First-principles data

Ta2MoVS8 (Pmm2) by rVV10 => density of states within about 0.4 eV of the Fermi level 0.454 states/eV per atom, spin polarisation near the Fermi level -11.34 %, largest spin moment on one atom 1.094 μB
β-PtO2 by HISS => calculated band gap 2.85 eV [observed: PtO2 (P-3m1): band gap = 1.3 eV (film, optical)]
monoclinic ordered Sn0.25Ge0.75O2 (C2, #5), substitutional B impurity at the Ge site (BGe) (site 2 of 2), substitution level 1/6 by DFT (PBEsol) => substitution energy 0.41 eV
YPt9Ga2 (P4/mmm), neutral Pt vacancy (site 2 of 4), 24-atom cell, from the pure elements by r2SCAN+SOC (remark: doubtful: it includes the strain energy of another functional's geometry) => formation energy 1.00 eV
kermesite (Sb2OS2) (P-1), sheet, 1 layer by HSE06+D3(BJ) => ionization potential 5.85 eV
wurtzite AlN, substitutional Ni impurity at the Al site (NiAl), substitution level 1/36 by DFT-LDA => net spin moment of the cell 3 μB, largest spin moment on one atom 1.646 μB
Au3Cu (Pm-3m), Al substituting for Au, 1 in 24 by r2SCAN meta-GGA => substitution energy -0.85 eV
monoclinic Mg3HfTi2N6 (C2/m, #12), substitutional Si impurity at the N site (SiN) (site 2 of 2), substitution level 1/18 by r2SCAN meta-GGA => net spin moment of the cell 1 μB, largest spin moment on one atom 0.295 μB